According to PBE+U, Mn₂Sb₂Fe₂O₉ (space group P2₁/c) has a formation energy per atom of -1.8 eV atom⁻¹.
At the DFT-LDA level, rhombohedral Bi (space group R-3m) (-0.5% biaxial strain in the (0001) plane) shows a DOS within ~0.2 eV of EF of 0.084 states/eV per atom, an energy relative to the unstrained structure of 0.454 meV/atom and an average in-plane stress (σxx + σyy)/2 (tensile > 0) of -0.404 GPa.
At the GGA-PBE level, ScLuO₃ (space group P3̄m1) shows a calculated density of 7.425 g/cm³, an average nearest-neighbor distance of 2.171 Å, a cell parameter a of 3.486 Å, a unit-cell parameter c of 11.38 Å and a ⟨d⟩ from the Sc site to its 7 NNs of 2.256 Å.
According to rev-vdW-DF2, carbon (C) (space group R3̄m) (started as R-3m (form 1)) has a V/N of 9 A^3/atom. In experiments on C (Fd-3m), the volume is 5.67 Å³/atom (293 K, diffraction).